Calculated properties

With a calculation of Ce³⁺'s light (PBEsol ΔSCF and a learned potential's force constants), we obtain for Sr₂BN₂F (Pnma, orthorhombic) a width of each of the two Ce³⁺ emission bands at 300 K of 326 meV.
With a calculation of Ce³⁺'s light (PBEsol ΔSCF and a learned potential's force constants), we obtain for Ca(PF₆)F (P-1, triclinic) a width of each of the two Ce³⁺ emission bands at 300 K of 183 meV.